compound; symmetry; system; functional; remark; result; experiment
TaP; I41md; -; r²SCAN; without LO-TO splitting; ω_max(Γ) 411 cm⁻¹; highest zone-centre phonon = 411 cm⁻¹ (single crystal, Raman at room temperature)
CdZn₄S₅; P3m1; (0001)-plane biaxial strain: -2%; PBEsol; -; "m_h* (harmonic average over directions) 0.588 m_e; E_strained − E_unstrained 7.703 meV per atom; avg. in-plane stress (+ = tension) -2.919 GPa"; -
Al3InP4; P-43m; +1% uniaxial strain along [001], other dimensions held; PET-OMAD-S (machine-learned potential); without LO-TO splitting; ω_max(Γ) 415 cm⁻¹; -
Li₂TaNbO₆; R3; (0001)-plane biaxial strain: +1%; PBEsol; doubtful; electron effective mass 1.21 m_e; -
Pt; -; at a pressure of 10 GPa; r²SCAN; -; average volume per atom 14.8 Å3/atom; Pt (Fm-3m) at ambient pressure: volume = 15.09 Å³/atom (diffraction)
NbGa₃; I4/mmm; -; PBEsol; -; average volume per atom 15.5 Å3/atom; volume = 15.65 Å³/atom (293 K, diffraction)
Al₄SbPAs₂; Pm; -0.75% strain applied along the [001] axis; PET-MAD-S 1.6 (machine-learned potential); without LO-TO splitting; ω_max(Γ) 400 cm⁻¹; -
PrAlSn; I4₁md; -; SevenNet-0 (machine-learned potential); -; enthalpy of formation -0.55 eV atom⁻¹; -
Zr₂CN; P4/mmm; P4/mmm site ordering, fraction of unlike pairs = 67%; RPBE; -; DOS near E_F (about ±0.4 eV) 0.252 states/eV per atom; -
Sn2GeSe3; P-3m1; -; PET-MAD-S 1.6 (machine-learned potential); -; average volume per atom 25.7 Å3/atom; -
HfSn₂STe₄Se; -; 2D sheet; PBE; doubtful; vacuum work function 5.38 eV; -
Nb; -; -; r²SCAN; -; "DOS near E_F (about ±0.2 eV) 1.449 states/eV per atom; average Fermi velocity 5.868 10⁵ m/s"; -